DFT results

Crystal & Space group & Theory & Remark & Result & measured \\
\hline
elemental rubidium (Rb) & P6$_3$/mmc & r²SCAN & - & net magnetic moment 0.00 μB per atom & - \\
Li$_6$SnSi$_2$O$_9$ & Cmc2$_1$ & r²SCAN & - & net magnetic moment 0.00 μB per atom & - \\
CaRh$_3$B$_2$ & P6/mmm & GGA-PBEsol & - & logarithmic mean energy of the phonons that couple 25.4 meV; product of λ and the phonons' mean square energy 199 meV² & - \\
CdMnSe$_2$ & P-4m2 & r²SCAN+rVV10, averaged at 300 K & - & mean hole mass 2.52 mₑ & - \\
ScSbO$_4$ & P2/c & r²SCAN & without LO-TO splitting & highest zone-center phonon frequency 763 cm⁻¹ & - \\
TiAsTe & Immm & rev-vdW-DF2 & - & volume 20.2 Å³ per atom & volume = 20.00 Å³/atom (153 K, diffraction) \\
1T-moly disulfide & P-3m1 & r²SCAN+rVV10 & - & highest plasma frequency of any direction 3.81 eV; mean plasma frequency within the layers 3.81 eV & - \\
NaVO3 & Cm & r²SCAN & - & volume 11.6 Å³ per atom & NaVO3 (Cc): volume = 13.74 Å³/atom (diffraction) \\